DFT results

Experimentally, CsIO3 (phase not stated) has a formation enthalpy of -526.3 kJ/mol (298 K). With optB86b-vdW, we obtain for CsIO3 (R3m) a formation energy of -1.10 eV/atom. In the lab, TaMn2 (P63/mmc) shows a formation enthalpy of -43 kJ/mol (give or take 0.026, by direct synthesis calorimetry). Calculations on TaMn2 (P63/mmc) with optB88-vdW yield a formation energy of -0.25 eV/atom. Calculations on Na2Be4B4O11 (P1) with BEEF-vdW yield a formation energy of -2.51 eV/atom. Experimentally, NdN (Fm-3m) has a formation enthalpy of -73 kcal/mol (NaCl type). Calculations on NaCl-type NdN with AM05 yield a formation energy of -1.35 eV/atom. When Al5Y3O12 (Ia-3d) is measured, the formation enthalpy is -7177 kJ/mol (298 K, calorimetry). With BEEF-vdW, we obtain for Al5Y3O12 garnet a formation energy of -3.31 eV/atom. With r2SCAN0, we obtain for NiYGe3 (Cmmm) a formation energy of -0.61 eV/atom. When Ga3Fe (P42/mnm) is measured, the formation enthalpy is -99.2 kJ/mol, or -0.257 eV/atom (powder, 298 K, direct synthesis calorimetry). With DFT (PBEsol), we obtain for Ga3Fe (P42/mnm) a formation energy of -0.27 eV/atom. In the lab, NbO2 (I41/a) shows a formation enthalpy of -795 kJ/mol (298 K). Calculations on α-NbO2 (I41/a) with r2SCANh yield a formation energy of -2.81 eV/atom. Experimentally, PdAl (phase not stated) has a formation enthalpy of -180 kJ/mol. With SCAN, we obtain for B2 PdAl (Pm-3m) a formation energy of -1.03 eV/atom. As measured, SrCl2 (Fm-3m) has a formation enthalpy of -828.4 kJ/mol, or -2.862 eV/atom (298 K). Calculations on cubic SrCl2 with RPBE yield a formation energy of -2.45 eV/atom. In experiments on Al2Cu (I4/mcm), the formation enthalpy is -9.75 kcal/mol (298 K). With vdW-DF3-opt2, we obtain for khatyrkite (Al2Cu) a formation energy of -0.17 eV/atom. Calculations on Cd4P2I3 (Pbca) with DFT-LDA yield a formation energy of -0.31 eV/atom. Calculations on phenacite-type Zn2GeO4 with vdW-DF-cx yield a formation energy of -1.62 eV/atom. With r2SCAN+rVV10, we obtain for alpha-NbBiO4 a formation energy of -2.35 eV/atom. Experimentally, Bi4GeTe7 (P-3m1) has a formation enthalpy of -191 kJ/mol, or -0.165 eV/atom (quantitative DTA). Calculations on Bi4GeTe7 (P-3m1) with rVV10 yield a formation energy of -0.20 eV/atom. Measurements on Li2SO4·H2O (P21) find a formation enthalpy of -411.57 kcal/mol for Li2SO4(H2O) (298 K). With BEEF-vdW, we obtain for Li2SO4·H2O (P21) a formation energy of -1.63 eV/atom.